DFT results

Within DFT (r2SCAN), LaAl(BO<sub>3</sub>)<sub>2</sub> (R-3, rhombohedral) (at a temperature of 600 K) is found to have a lattice thermal conductivity within one 100 nm grain (a) of 3.2 W/(m K), a lattice thermal conductivity within one 100 nm grain (b) of 3.2 W/(m K) and a lattice thermal conductivity within one 100 nm grain (c) of 1.7 W/(m K). SrZn(SeO4)2 (R-3) was studied in DFT (r2SCAN), where its highest polar longitudinal frequency equals 915 cm-1. Within DFT (r2SCAN), CdBeO<sub>2</sub> (cadmium beryllium oxide) (Pna2<sub>1</sub>, orthorhombic) (at a temperature of 300 K) is found to have a lattice thermal conductivity of 7.9 W/(m K), an isotopically pure lattice thermal conductivity of 8.2 W/(m K), a lattice thermal conductivity in 100 nm grains of 4.8 W/(m K), a lattice thermal diffusivity of 2.9 mm²/s, an isochoric heat capacity of 2.76 MJ/(m³ K) and a heat capacity weighted anharmonic linewidth percent of frequency of 1.5. AlB2-type yttrium diboride (P6/mmm, hexagonal) was studied in DFT (r2SCAN), where its mean linear thermal expansion at 300 K equals 6.7 ppm/K, its mean linear thermal expansion from 300 to 1000 K equals 8.5 ppm/K, its fully quasi harmonic thermal expansion at 300 K equals 6.9 ppm/K, its mean Gruneisen parameter at 300 K equals 1.32, its thermal pressure at 300 K equals 3.3 MPa/K and its zero point swelling equals 0.82 % of volume. Experimentally, it has a linear thermal expansion coefficient of 8.5 10⁻⁶/K (along c, 300 to 900 K).